First-principles data

Within GFN1-xTB (tight binding), wurtzite Si0.5Ge0.5 (space group P6_3mc) is found to have a single-crystal elastic constant C44 of 29.89 GPa, a ν_H of 0.286, a polycrystalline P-wave velocity of 5.909 km s⁻¹, an aggregate shear-wave velocity V_S of 3.236 km s⁻¹ and a θ_D from elastic constants of 376.9 K.

The (110) surface of chalcopyrite ZnGeAs2 (space group I-42d) (7.9 Å film) was studied in PBE0@PBE, where its theoretical min. direct gap equals 2.212 eV. When bulk ZnGeAs2 (chalcopyrite, I-42d) is measured, the band gap is 1.15 eV (at Γ).

A neutral Bi vacancy (V_Bi) (site 1 of 3) in Bi3SbTe6 (space group Cm) (simulation box of 30 atoms) was studied in PBE+D3(BJ), where its theoretical E_gap (HOMO-LUMO) equals 0.000 eV.

a (11-20)-oriented CuPt-ordered In0.5Ga0.5As surface (6.2 Å thick) was studied in PBE, where its CBM depth below vacuum equals 4.35 eV.

Sr3NBi (space group Pm-3m) was studied in PET-OMAD-S (machine-learned potential), where its volume per atom equals 27.6 A^3/atom.

Within PBE, fluorite-type CoSi2 (space group Fm-3m) is found to have an average DOS within approximately ±0.4 eV of the Fermi level of 0.350 states/eV per atom.

A Cd-for-Li substitution (Cd_Li) (site 1 of 2) in Li2SnWO6 (space group R3) (substitution level 1/8) was studied in PBEsol, where its ΔE_sub equals 3.40 eV.

A P-for-S substitution (P_S) in NbSnS2 (space group P6_3/mmc) (substitution level 1/16) was studied in PBE (remark: doubtful), where its average DOS within approximately ±0.4 eV of the Fermi level equals 0.362 states/eV per atom.

a (010)-oriented CuAl7 surface (space group Cmmm) (17.3 Å thick) was studied in MACE-MPA-0 (machine-learned potential), where its surface formation energy equals 0.83 J/m2.

A F-for-O substitution (F_O) (site 3 of 4) in LaB2O4Cl (space group P-1) (substitution level 1/16) was studied in PBEsol, where its total spin magnetic moment of the cell equals 1 μB and its largest on-site spin moment equals 0.344 μB.

Within PBE+D3(BJ), a sheet of CdHgPCl (space group R3m) (3 layers) (remark: doubtful: the k-mesh, or the interpolation on it, may be too coarse) is found to have a work function of 4.33 eV.

Within PBE, Al substituting for Si (next to 3 Hf, 4 Si and 1 Ti) in HfTiSi4 (space group C2/m) (6.25% Al) is found to have an average DOS within approximately ±0.4 eV of the Fermi level of 0.256 states/eV per atom.

Within PBEsol, a neutral Re vacancy (V_Re) in hexagonal ReB2 (simulation box of 24 atoms) is found to have a mean outward NN displacement Δr around the defect of -0.022 Å and a largest atomic shift in the host crystal of 0.032 Å.

Within PBE+D3, a (11-20)-oriented 3R-CuInO2 surface (5.0 Å thick) (remark: doubtful: it includes the strain energy of another functional's geometry) is found to have a surface formation energy of 1.12 J/m2.

A (001) film of MoGe2 (t ≈ 8 Å, outermost Ge atoms replaced with Al) was studied in r²SCAN, where its work function equals 3.37 eV.

Within PBE, a neutral Ti vacancy (V_Ti) in ordered TiW0.5Mo0.5Al6 (space group I4/mmm) (vs. pure elements, 32 atoms/cell) (remark: doubtful: it includes the strain energy of another functional's geometry) is found to have an E_f of 2.70 eV.

a (010)-oriented ordered In0.5Ga0.25Al0.25Sb surface (space group Cm) (4.5 Å thick) was studied in PBE, where its CBM depth below vacuum equals 3.79 eV.

a (100)-oriented In3P2As surface (space group Imm2) (4.2 Å thick) was studied in LDA, where its surface formation energy equals 0.61 J/m2.

Within PET-OMAD-S (machine-learned potential), TiAgAl2 (space group P4/mmm) is found to have a volume per atom of 15.8 A^3/atom.

Within PBEsol, a neutral O vacancy (site 2 of 2) in In3GaO6 (space group R3) (40-atom cell, from the pure elements) is found to have an E_f of 4.06 eV.

Within PBE, a (0001)-oriented Fe3Ni2 surface (space group R-3m) (4.1 Å thick) is found to have a work function of 4.67 eV.

ZrSSe (space group C2/m) was studied in GFN1-xTB (tight binding) (remark: doubtful: it relaxed to a cell whose proportions differ from the given one's by over 8%), where its theoretical widest gap in the density of states around E_F equals 0.232 eV and its theoretical E_gap (HOMO-LUMO) equals 0.232 eV. In experiments on ZrSSe (alloy, P-3m1), the band gap is 1.32 eV (optical absorption).

a (100)-oriented Sn7S2Se5 surface (space group C2/m) (8.4 Å thick) was studied in SevenNet-l3i5 (machine-learned potential), where its surface formation energy equals 0.22 J/m2.

Within PBEsol, a (001) film of TiSi2 (t ≈ 9 Å, outermost Ti atoms replaced with Hf) is found to have an average DOS within approximately ±0.2 eV of the Fermi level of 0.606 states/eV per atom.

The neutral H interstitial (H_i) in dhcp Pd (vs. pure elements, 36 atoms/cell) was studied in PET-MAD-S 1.6 (machine-learned potential), where its E_f equals 0.02 eV.

Within HSE06, a (001) film of SrH2 (about 14 Å thick, with Br for the outermost H) is found to have an IP of 6.60 eV.

Within PBEsol, TiCr3Al2C2 (space group P3m1) is found to have an average DOS within approximately ±0.4 eV of the Fermi level of 0.683 states/eV per atom.

Within PBE, a (010)-oriented Li2AgBr3 surface (space group C2/m) (18.0 Å thick) is found to have an IP of 5.75 eV.

Within HSE06, the (11-20) surface of wurtzite ZnO (space group P63mc) (9.9 Å film) is found to have a theoretical min. direct gap of 2.850 eV. As measured, bulk ZnO (P63mc) has a band gap of 3.2 eV (300 K).

a (110)-oriented MgEu surface (space group Pm-3m) (11.3 Å thick) was studied in PW91, where its largest on-site spin moment equals 6.896 μB.

Within r²SCAN+rVV10, Cr substituting for W (site 3 of 4) in W4SeTe7 (space group Pm) (25% Cr) (remark: doubtful) is found to have a theoretical widest gap in the density of states around E_F of 0.410 eV and a theoretical E_gap (HOMO-LUMO) of 0.410 eV.

Within PBE, a (010)-oriented InSe surface (space group Pnnm) (11.1 Å thick) is found to have a surface formation energy of 0.53 J/m2.